Simulation summary

rock-salt GaN (Fm-3m); DFT (LDA); volume: 9 Å³ per atom; vs experimental value: GaN (P63mc): volume = 11.52 Å³/atom (diffraction)
SmNiGa (Pnma); DFT-PBE; volume: 19 Å³ per atom
RhAl3 (Pm-3m); PET-MAD-S 1.6 (machine-learned potential); volume: 14 Å³ per atom
PbRuO3 (Imma); PET-OMat-S (machine-learned potential); volume: 13 Å³ per atom